Computed values

When Ga3Sc2Sb5 (Imm2) (lattice parameters set to Ga3Al2Sb5 values) is calculated with DFT-PBEsol, the average nearest-neighbour interatomic distance is 2.671 Å and the avg. NN distance at the Sc site (4 neighbors) is 2.839 Å.
We ran DFT-PBE on Fe3RhN (Pm-3m) and found that its N(E) within ~0.2 eV of EF is 1.185 states/eV per atom, its degree of spin polarisation around EF is -5.17 % and its maximum site-projected spin moment is 2.145 Bohr magnetons.
We ran DFT (r2SCAN) on ordered Hf0.5Ti0.5O2 (C2/m) and found that its me* is 3.21 m0.
When LuH3O3 (P63) (+1.5% biaxial strain in the (11-20) plane) is calculated with DFT-PBE, the computed lowest direct band-gap energy E_dir is 4.197 eV.
We ran DFT-PBE on Mg5ZnO6 (R3) (remark: without LO-TO splitting) and found that its highest optical phonon frequency at Γ is 528 cm-1.
When CsRbZrI6 (F-43m) is calculated with DFT-PBEsol (remark: without LO-TO splitting), the highest optical phonon frequency at Γ is 180 cm-1.
We ran PET-OMat-S (machine-learned potential) on LiCuIn2Se4 (I-4) (-0.5% isotropic strain within the (001) plane) and found that its E(ε) − E(0) is 0.188 meV atom⁻¹ and its average in-plane stress (tensile positive) is -0.233 GPa.
We ran DFT (LDA) on In3PAs2 (C2) (ordering with C2 symmetry, 50% of pairs unlike) and found that its V/N is 27 Å³/atom.
When K2SnTe3 (Cmce) is measured, a = 23.151, b = 8.628, c = 8.654 Å (170 K, diffraction, on the paper's own axes). When K2SnTe3 (Cmce) (-0.75% isotropic strain within the (010) plane) is calculated with DFT-PBE, the cell length a is 23.21 Å, the b is 8.825 Å, the unit cell dimension c is 8.762 Å, the density ρ is 4.291 g/cm3, the average nearest-neighbour interatomic distance is 3.054 Å and the shortest Sn–neighbor distance in the first coordination shell is 2.771 Å.
We ran DFT-PBE on HfPtGe2 (Pmn21) (-2% biaxial strain in the (001) plane) and found that its N(E) within ~0.2 eV of EF is 0.380 states/eV per atom, its E(ε) − E(0) is 7.804 meV atom⁻¹ and its average in-plane stress (tensile positive) is -3.510 GPa.
When unstrained Cs2SnI6 (cubic K2PtCl6 type, Fm-3m) is measured, a = 11.642 Å (300 K, powder XRD). When Cs2SnI6 (Fm-3m) (-1% uniaxial strain along [111]) is calculated with DFT-PBE, the cell length a is 12.03 Å, the density ρ is 4.376 g/cm3, the average nearest-neighbour interatomic distance is 3.203 Å, the shortest Sn–neighbor distance in the first coordination shell is 2.910 Å, the maximum first-shell bond length around tin is 2.910 Å and the average Poisson strain is 0.249 %.
We ran DFT-PBE on ordered In0.5Al0.5As0.5Sb0.5 (R3m) (uniaxial ε_[0001] = -1.5%, ε⊥ = 0) and found that its lowest zone-center optical phonon frequency (negative if imaginary) is 43.48 cm-1.
We ran GFN1-xTB (tight binding) on ordered W0.25Mo0.75S2 (Cm) (remark: doubtful: it relaxed to a cell whose proportions differ from the given one's by over 8%) and found that its V/N is 17 Å³/atom.
We ran DFT (r2SCAN) on Cu2FeOF5 (P3_1) and found that its total magnetic moment per atom is 0.3 μB per atom.
When NbAsP (Cm) (at 4 GPa) is calculated with DFT-PBEsol, the cell length a is 9.043 Å, the b is 3.272 Å, the unit cell dimension c is 13.28 Å, the density ρ is 6.775 g/cm3, the average nearest-neighbour interatomic distance is 2.493 Å and the shortest Nb–neighbor distance in the first coordination shell is 2.534 Å.
When unstrained H2CdO2 (P-3m1) is measured, the highest zone-centre phonon is 3607 cm⁻¹ (powder, infrared absorption). When H2CdO2 (P-3m1) (-2.4% biaxial strain in the (0001) plane) is calculated with PBE+D3(BJ) (remark: without LO-TO splitting), the highest optical phonon frequency at Γ is 3686 cm-1.
We ran BLYP on Y3In2BN6 (P4mm) (remark: doubtful) and found that its N(E) within ~0.4 eV of EF is 0.163 states/eV per atom.
When HfSiO4 (P2_1) (-3% isotropic strain within the (001) plane) is calculated with DFT-PBEsol, the E(ε) − E(0) is 2.777 meV atom⁻¹ and the average in-plane stress (tensile positive) is -0.711 GPa.
We ran HSEsol on ordered Cd0.25Hg0.25Zn0.5Se (P3m1) (ordering with P3m1 symmetry, 20% of pairs unlike) and found that its computed energy gap is 1.0 eV.
We ran PET-MAD-S 1.6 (machine-learned potential) on ordered YTa0.5Nb0.5O4 (P-4m2) (-1.5% isotropic strain within the (100) plane) and found that its V/N is 14 Å³/atom.
When In2AlGaO6 (R3) (-3% biaxial strain in the (0001) plane, other dimensions held) is calculated with PBE+D3 (remark: doubtful), the hole effective mass (harmonic mean over directions) is 1.469 m0.
When TaMo2N3 (P-6m2) is calculated with DFT (LDA), the V/N is 10 Å³/atom.
We ran DFT (r2SCAN) on Ti3NbSi8 (Cm) and found that its ΔHf is -0.5 eV per atom.
When ordered W0.25Mo0.75S1.75Se0.25 (P3m1) (ε_[1-100] = -1.5%, uniaxial) is calculated with GFN1-xTB (tight binding) (remark: doubtful: it relaxed to a cell whose proportions differ from the given one's by over 8%), the E(ε) − E(0) is 1.948 meV atom⁻¹ and the uniaxial stress σ (positive in tension) is -2.370 GPa.
Experimentally, CoPt (P4/mmm) has a = 2.691, c = 3.684 Å (diffraction). Experimentally, CoPt (phase not stated) has a density of 15.7 g/cm³ (X-ray density). When L10 CoPt (P4/mmm) is calculated with DFT-PBEsol, the cell length a is 2.658 Å, the unit cell dimension c is 3.666 Å, the density ρ is 16.29 g/cm3, the average nearest-neighbour interatomic distance is 2.625 Å and the minimum Pt–neighbor distance d_min is 2.625 Å.
When an isolated sheet of Zn2NBr is calculated with DFT-PBE, the average nearest-neighbour interatomic distance is 2.107 Å, the z_max − z_min of the atomic positions is 3.670 Å, the cell length a is 3.535 Å and the avg. NN distance at the Br site (3 neighbors) is 2.567 Å.
Experiment gives BaTiO3 (Pm-3m) a bulk modulus of 200 GPa (cubic perovskite). We ran DFT-PBE on cubic BaTiO3 and found that its incompressibility is 162 GPa.
When PbTiO3 (P4mm) (+1.2% isotropic strain within the (001) plane) is calculated with vdW-DF-C09, the lowest zone-center optical phonon frequency (negative if imaginary) is -99.13 cm-1.
When vacancy-ordered double perovskite Rb2PtBr6 is calculated with WC, the computed lowest direct band-gap energy E_dir is 1.255 eV.
When ordered InSb0.25As0.75 (P-43m) is calculated with DFT (LDA), the V/N is 29 Å³/atom.
When CuCrO2 (C2/m) (+2.4% uniaxial strain along [001]) is calculated with LDA+U, the total magnetic moment per atom is 0.0 μB per atom.
When InLiO (P4/mmm) is calculated with DFT-PBEsol, the density ρ is 5.787 g/cm3, the average nearest-neighbour interatomic distance is 2.147 Å, the cell length a is 2.981 Å, the unit cell dimension c is 4.447 Å and the avg. NN distance at the Li site (2 neighbors) is 2.108 Å.